{"compound": "Zr₃ZnS", "space_group": "No. 63", "method": "r²SCAN", "heat of formation [eV per atom]": -0.88}
{"compound": "Cu₁₁Nb₆O₂₆", "space_group": "No. 2", "method": "r²SCAN+U", "heat of formation [eV per atom]": -1.80}
{"compound": "HgP₄", "space_group": "No. 164", "method": "r²SCAN+D4", "heat of formation [eV per atom]": 0.04}
{"compound": "MnFe₄", "space_group": "No. 69", "method": "revTPSS", "heat of formation [eV per atom]": 0.03}
{"compound": "Ta", "space_group": "No. 166", "method": "r²SCAN", "heat of formation [eV per atom]": 0.10}
{"compound": "Cu₂ZrGa", "space_group": "No. 194", "method": "r²SCAN", "heat of formation [eV per atom]": -0.37}
{"compound": "Sn₅Se₆", "space_group": "No. 12", "method": "vdW-DF-cx", "heat of formation [eV per atom]": -0.40}
{"compound": "AgCuHgSnTe4", "space_group": "I-4", "method": "r²SCAN", "heat of formation [eV per atom]": -0.19}
{"compound": "ZrGa₃", "space_group": "No. 139", "method": "r²SCAN", "heat of formation [eV per atom]": -0.51}
{"compound": "Mn₃Pt₅", "space_group": "No. 65", "method": "r²SCAN", "heat of formation [eV per atom]": -0.64}
{"compound": "2H-MoSe2", "space_group": "P63/mmc", "experiment": "formation enthalpy -234.4 kJ/mol (298 K, fluorine combustion calorimetry)", "method": "r²SCAN+rVV10", "heat of formation [eV per atom]": -0.76}
{"compound": "YAgTe2", "space_group": "P-421m", "method": "r²SCAN+rVV10", "heat of formation [eV per atom]": -1.08}
{"compound": "PdPtTe₃", "space_group": "No. 166", "method": "rev-vdW-DF2", "heat of formation [eV per atom]": -0.36}
{"compound": "Ta₂Co₆C", "space_group": "No. 225", "method": "r²SCAN", "heat of formation [eV per atom]": -0.07}
{"compound": "V3Au2", "space_group": "I4/mmm", "method": "r²SCAN", "heat of formation [eV per atom]": -0.12}
{"compound": "MgIrIn₅", "space_group": "No. 123", "method": "r²SCAN", "heat of formation [eV per atom]": -0.14}
{"compound": "YRuB2", "space_group": "Pnma", "method": "r²SCAN", "heat of formation [eV per atom]": -0.65}
{"compound": "MgZnSi₂As₄", "space_group": "No. 82", "method": "HSE06", "heat of formation [eV per atom]": -0.32}
{"compound": "HfPtGe", "space_group": "No. 62", "method": "r²SCAN", "heat of formation [eV per atom]": -0.96}
{"compound": "Y2SnSb", "space_group": "Cmcm", "method": "r²SCAN+rVV10", "heat of formation [eV per atom]": -1.13}
{"compound": "Ag₂CdSnSeS₃", "space_group": "No. 7", "method": "r²SCAN+rVV10", "heat of formation [eV per atom]": -0.43}
{"compound": "cubic CdO₂", "method": "r²SCAN", "heat of formation [eV per atom]": -0.67}
{"compound": "Cu2ZnGa", "space_group": "Fm-3m", "method": "r²SCAN", "heat of formation [eV per atom]": -0.08}
{"compound": "CaBi₂", "space_group": "No. 63", "method": "r²SCAN", "heat of formation [eV per atom]": -0.62}
{"compound": "CrThN₂", "space_group": "No. 59", "method": "r²SCAN", "heat of formation [eV per atom]": -1.31}
{"compound": "Ti₂V₂O₇", "space_group": "No. 12", "method": "r²SCAN+U", "heat of formation [eV per atom]": -2.86}
{"compound": "MgPt₇", "space_group": "No. 225", "experiment": "formation enthalpy -211.2 kJ/mol (powder, 298 K, solution calorimetry in liquid tin)", "method": "r²SCAN", "heat of formation [eV per atom]": -0.35}
{"compound": "Bi₆NpO₁₂", "space_group": "No. 148", "method": "r²SCAN", "heat of formation [eV per atom]": -1.69}
{"compound": "Cs₂Sn₂O₃", "space_group": "No. 62", "method": "r²SCAN+rVV10", "heat of formation [eV per atom]": -1.63}
{"compound": "In2AlP3", "space_group": "Cc", "method": "r²SCAN", "heat of formation [eV per atom]": -0.50}
{"compound": "AgCdAlTe3", "space_group": "I-42d", "method": "r²SCAN", "heat of formation [eV per atom]": -0.48}
{"compound": "Cu₂ZnSiTe₂S₂", "space_group": "No. 5", "method": "r²SCAN", "heat of formation [eV per atom]": -0.41}